DFT results

| Crystal | Space group | Functional | Result | experiment |
|---|---|---|---|---|
| pyrite cobalt disulfide | - | revPBE+D3 | unit cell dimension a 5.404 Å | a = 5.52 Å (pyrite type) |
| La3Ni | Pnma, No. 62 | B3LYP | unit cell dimension a 7.258 Å; cell parameter along the b axis 10.479 Å; c-axis lattice parameter 6.850 Å | - |
| 1T-tin diselenide | P-3m1, No. 164 | rev-vdW-DF2 | unit cell dimension a 3.864 Å; c-axis lattice parameter 6.094 Å | a = 3.81, c = 6.14 Å (single crystal) |
| C16 Zr2Ni | - | revPBE | unit cell dimension a 6.537 Å; c-axis lattice parameter 5.276 Å | a = 6.49, c = 5.27 Å (CuAl2 type) |
| Re2C | P63/mmc, No. 194 | rVV10 | unit cell dimension a 2.883 Å; c-axis lattice parameter 9.979 Å | a = 2.842, c = 9.858 Å (powder XRD) |
| Rh2TiSn | I4/mmm, No. 139 | DFT (PBEsol) | unit cell dimension a 4.086 Å; c-axis lattice parameter 7.311 Å | - |
| Zn2GeO4 (zinc germanate) | R-3, No. 148 | RPBE | unit cell dimension a 14.614 Å; c-axis lattice parameter 9.760 Å | a = 14.19, c = 9.46 Å (R-3) |
| Sr4V2O4(Se2O5)(SeO3)4 | Fdd2 | BEEF-vdW | unit cell dimension a 12.380 Å; cell parameter along the b axis 26.099 Å; c-axis lattice parameter 13.348 Å | a = 12.158, b = 25.161, c = 12.859 Å (296 K, diffraction, on the paper's own axes) |
| Fe2BP3O12 | P63/m, No. 176 | optB88-vdW | unit cell dimension a 8.038 Å; c-axis lattice parameter 7.470 Å | a = 8.035, c = 7.416 Å (293 K, diffraction) |
| monoclinic gallium(III) sulfide | Cc, No. 9 | r2SCAN+D4 | unit cell dimension a 11.141 Å; cell parameter along the b axis 6.404 Å; c-axis lattice parameter 7.026 Å; ∠(a, c) 121.06 degrees | a = 11.121, b = 6.409, c = 7.012 Å (powder, synchrotron X-ray diffraction, on the paper's own axes) |
| CuHg(SeO3)2 | P21/c, No. 14 | r2SCAN+D4 | unit cell dimension a 7.544 Å; cell parameter along the b axis 10.352 Å; c-axis lattice parameter 7.440 Å; ∠(a, c) 94.50 degrees | - |
| YNiGe3 | Cmmm, No. 65 | DFT (LDA) | unit cell dimension a 4.015 Å; cell parameter along the b axis 21.222 Å; c-axis lattice parameter 3.999 Å | a = 4.06, b = 21.529, c = 4.063 Å (SmNiGe3-type orthorhombic, powder XRD, on the paper's own axes) |
| NdTe2 (neodymium ditelluride) | P4/nmm, No. 129 | SCAN | unit cell dimension a 4.480 Å; c-axis lattice parameter 9.182 Å | a = 4.377, c = 9.06 Å (Cu2Sb type) |
| Nb2SnC MAX phase | P63/mmc | MS2 | unit cell dimension a 3.247 Å; c-axis lattice parameter 13.851 Å | a = 3.238 Å (powder, X-ray diffraction) |
| spinel zinc manganite | - | r2SCANh | unit cell dimension a 5.692 Å; c-axis lattice parameter 9.243 Å | a = 8.092 Å (tetragonally distorted spinel) |
| IrS2 (iridium disulfide) | Pnma, No. 62 | AM05 | unit cell dimension a 19.712 Å; cell parameter along the b axis 3.572 Å; c-axis lattice parameter 5.600 Å | a = 19.791, b = 3.567, c = 5.624 Å (diffraction, on the paper's own axes) |
| Tl3CuNb2Se12 | P21/c, No. 14 | rev-vdW-DF2 | unit cell dimension a 9.572 Å; cell parameter along the b axis 13.290 Å; c-axis lattice parameter 16.980 Å; ∠(a, c) 117.85 degrees | - |
| Nb (niobium) | - | r2SCAN+rVV10 | unit cell dimension a 3.293 Å | a = 3.294 Å |
| β-K2SO4-type thallium selenate | - | optB86b-vdW | unit cell dimension a 7.958 Å; cell parameter along the b axis 5.988 Å; c-axis lattice parameter 10.975 Å | a = 7.939, b = 6.084, c = 10.965 Å (diffraction, on the paper's own axes) |
| SrMgF4 (strontium magnesium fluoride) | P21, No. 4 | MS2 | unit cell dimension a 7.487 Å; cell parameter along the b axis 16.886 Å; c-axis lattice parameter 7.793 Å; ∠(a, c) 104.97 degrees | - |
| tetragonal Heusler Rh2FeSn | - | DFT (PBE) | unit cell dimension a 4.148 Å; c-axis lattice parameter 7.087 Å | a = 4.15, c = 6.912 Å (tetragonally distorted Heusler, 293 K) |
| YAP (yttrium orthoaluminate) | - | vdW-DF2 | unit cell dimension a 5.459 Å; cell parameter along the b axis 7.535 Å; c-axis lattice parameter 5.284 Å | a = 3.68 Å (perovskite, cubic or pseudocubic cell, on the paper's own axes) |
| Th3Si2 | P4/mbm, No. 127 | vdW-DF-cx | unit cell dimension a 7.791 Å; c-axis lattice parameter 4.117 Å | a = 7.835, c = 4.154 Å (tetragonal) |
| α-calcium | - | DFT (r2SCAN) | unit cell dimension a 5.564 Å | a = 5.57 Å (fcc, 298 K) |
| BaEr2ZnO5 | Pnma, No. 62 | r2SCAN+rVV10 | unit cell dimension a 12.179 Å; cell parameter along the b axis 5.644 Å; c-axis lattice parameter 6.967 Å | a = 12.303, b = 5.697, c = 7.048 Å (diffraction, on the paper's own axes) |
| Na2Ti6O13 (sodium hexatitanate) | C2/m, No. 12 | DFT (PBEsol) | unit cell dimension a 15.062 Å; cell parameter along the b axis 3.726 Å; c-axis lattice parameter 9.166 Å; ∠(a, c) 98.89 degrees | - |
| γ-copper(I) bromide | F-43m, No. 216 | vdW-DF2 | unit cell dimension a 5.934 Å | a = 5.69 Å (γ, 298 K) |
| α-manganese orthosilicate | - | HSEsol | unit cell dimension a 10.483 Å; cell parameter along the b axis 6.205 Å; c-axis lattice parameter 4.857 Å | a = 10.596, b = 6.257, c = 4.902 Å (diffraction, on the paper's own axes) |
| YNiSi3 | Cmmm | vdW-DF2 | unit cell dimension a 4.037 Å; cell parameter along the b axis 21.297 Å; c-axis lattice parameter 4.080 Å | a = 3.93, b = 21.021, c = 3.96 Å (single crystal, single-crystal X-ray diffraction, on the paper's own axes) |
| rock-salt vanadium nitride | Fm-3m, No. 225 | DFT (PBE) | unit cell dimension a 4.116 Å | a = 4.129 Å (fcc) |
| perovskite calcium stannate | - | PBE+D3 | unit cell dimension a 5.715 Å; cell parameter along the b axis 7.931 Å; c-axis lattice parameter 5.532 Å | a = 5.681, b = 7.906, c = 5.532 Å (diffraction, on the paper's own axes) |
| FeB-type TiSi | Pnma | r2SCAN+D3 | unit cell dimension a 6.457 Å; cell parameter along the b axis 3.612 Å; c-axis lattice parameter 4.962 Å | a = 6.55, b = 3.64, c = 4.99 Å (published cell of synthetic TiSi, on the paper's own axes) |